Calculations on BAl3As4 in Amm2 with DFT-PBEsol yield a ΔHf of -0.17 eV per atom.
With PET-OMat-S+D3(BJ) (machine-learned potential), we obtain for In5GaPAs5 in P3m1 (-1.5% biaxial strain in the (0001) plane) a strain energy of 4.556 meV per atom and a ⟨σ∥⟩ (tension positive) of -1.816 GPa.
With DFT-PBE, we obtain for SnCs₂Br₃I₃ in Fmm2, no. 42 an a of 11.61 Å, a b of 11.71 Å, a cell length c of 11.77 Å, a mass density of 4.170 g/cm3, a mean nearest-neighbour (NN) spacing of 3.067 Å and a smallest first-neighbour distance of bromine of 2.666 Å.
Calculations on GaIn₃H₁₂ in R3̄m, no. 166 with SCAN (remark: doubtful: it includes the strain energy of another functional's geometry) yield a ΔHf of 0.28 eV per atom.
Calculations on LaYAl2O6 in R32 (+1.2% biaxial strain in the (0001) plane) with DFT-PBE yield an a of 5.427 Å, a cell length c of 12.93 Å, a mass density of 5.707 g/cm3, a mean nearest-neighbour (NN) spacing of 2.017 Å, a smallest first-neighbour distance of yttrium of 2.305 Å and a largest Y–ligand distance in the first coordination shell of 2.305 Å.
With DFT-PBE, we obtain for simple cubic Sn an average band velocity magnitude at EF of 13.02 10⁵ m/s.
Calculations on a sheet of Hf2Zr3S10 (+2.4% biaxial strain in its plane) with DFT-r2SCAN yield an ionization energy of 6.93 eV.
With DFT-r2SCAN, we obtain for AlN in F4̄3m, no. 216 an average volume per atom of 10.4 Å³/atom. In experiments on AlN (P63mc), the volume is 10.43 Å³/atom (diffraction).
Calculations on Cu4OS in P-43m with PBE+D3(BJ) yield an average volume per atom of 16.1 Å³/atom.
Calculations on Ti₂LaKO₆ in Pmm2, no. 25 with DFT-PBEsol yield a ΔHf of -3.14 eV per atom.
With DFT-PBE, we obtain for a sheet of NbW2S6 a work function Φ of 5.82 eV.
Calculations on diamond-cubic Ge with vdW-DF2 yield an average volume per atom of 26.7 Å³/atom. As measured, it has a volume of 22.64 Å³/atom (298 K, diffraction).
Calculations on cubic perovskite ZrBaO₃ (+2.4% uniaxial strain along [111]) with PET-OMAD-S (machine-learned potential) yield a strain energy of 5.261 meV per atom and a uniaxial stress (tension positive) of 4.771 GPa.
With DFT-r2SCAN, we obtain for beta-NaS (-1% uniaxial strain along [0001]) a calculated band gap Eg of 1.59 eV.
With DFT (LDA), we obtain for PdMnTe₂ in P3̄m1, no. 164 (-0.5% uniaxial strain along [0001]) a DOS near EF (about ±0.2 eV) of 0.552 states/eV per atom, a spin polarization near EF of 8.61 % and a maximum atom-resolved spin moment of 3.604 μB.
Calculations on delta′-LiAl3 in Pm-3m with DFT-PBEsol yield a mass density of 2.284 g/cm3, a mean nearest-neighbour (NN) spacing of 2.827 Å, an a of 3.998 Å and an average distance from the Al site to its 12 nearest neighbors of 2.827 Å. Measurements on it find a = 4.01 Å (δ' (L1_2), precipitate in Al-Li alloys).
With GW (G₀W₀@PBE), we obtain for ZnMgO₂ in P3m1, no. 156 (+2.4% biaxial strain in the (0001) plane) a calculated band gap Eg of 3.28 eV. In the lab, ZnMgO2 (alloy, P63mc) shows a band gap of 4.5 eV (film).
Calculations on In3GaTe2Se2 in F222 (+1% biaxial strain in the (100) plane) with DFT-PBE yield a strain energy of 0.460 meV per atom and a ⟨σ∥⟩ (tension positive) of 0.395 GPa.
With PBEsol+D3(BJ), we obtain for I-AuBr a calculated band gap Eg of 1.64 eV.
Calculations on TiSiO4 in F-43m with revPBE yield a me* of 3.81 m₀.
With DFT-PBE, we obtain for HfZrSn2O8 in C2/m a mass density of 6.872 g/cm3, a mean nearest-neighbour (NN) spacing of 2.094 Å, an a of 9.741 Å, a b of 6.465 Å, a cell length c of 4.873 Å and an interaxial angle β in the conventional cell of 90.49 deg.
With optB88-vdW, we obtain for KNbO3 in Amm2 (remark: without LO-TO splitting) a highest-frequency Γ mode without LO–TO splitting of 575 1/cm. As measured, it has a highest zone-centre phonon of 601 cm⁻¹ (orthorhombic perovskite, ceramic, Raman).
With DFT-PBEsol, we obtain for InAlGa2As2Bi2 in Pm an average volume per atom of 28.4 Å³/atom.
With SevenNet-0 (machine-learned potential), we obtain for Pb₂Y₂O₇ in Fd3̄m, no. 227 an average volume per atom of 14.4 Å³/atom.
Calculations on CuC₅N₃H₄S in P2₁, no. 4 with r2SCAN+D3(BJ) yield a me* of 5.77 m₀.
Calculations on TiSrO₃ in P3m1, no. 156 with MACE-MPA-0 (machine-learned potential) yield an average volume per atom of 12.9 Å³/atom. As measured, TiSrO3 (Pm-3m) has a volume of 11.91 Å³/atom (diffraction).
Calculations on luzonite Ga3AlAs4 in P-43m (+2.4% biaxial strain in the (001) plane, other dimensions held) with DFT-r2SCAN yield a me* of 0.06 m₀.
Calculations on ZrSn2PtSe8 in C2/m with PET-OMat-S (machine-learned potential) yield an average volume per atom of 26.7 Å³/atom.
With DFT-r2SCAN, we obtain for B1 VC (-1% biaxial strain in the (001) plane) a mass density of 5.949 g/cm3, a mean nearest-neighbour (NN) spacing of 2.053 Å, a smallest first-neighbour distance of carbon of 2.053 Å, a largest C–ligand distance in the first coordination shell of 2.083 Å and a perpendicular strain ε⊥ along the (001) normal of 0.452 %. In the lab, unstrained VC (cubic, Fm-3m) shows a density of 5.649 g/cm³.
Calculations on Ga₃ScN₄ in Pm3̄m, no. 221 with LAK yield a calculated band gap Eg of 0.82 eV.
Calculations on InGa₆N₇ in R3̄m, no. 166 (at 6 GPa) with DFT-PBEsol (remark: doubtful) yield a directionally averaged hole effective mass (harmonic mean) of 0.596 m₀.
Calculations on Ba2ZrPbO6 in I4/m with optB88-vdW yield an average volume per atom of 15.8 Å³/atom.